Calculated properties

formula & symmetry & experimental value & functional & cell volume per atom [Å³/atom] \\
\hline
MgAl$_{2}$S$_{4}$ & Cccm & MgAl2S4 (Pnma): volume = 19.10 Å³/atom (diffraction) & DFT-r2SCAN & 20.2 \\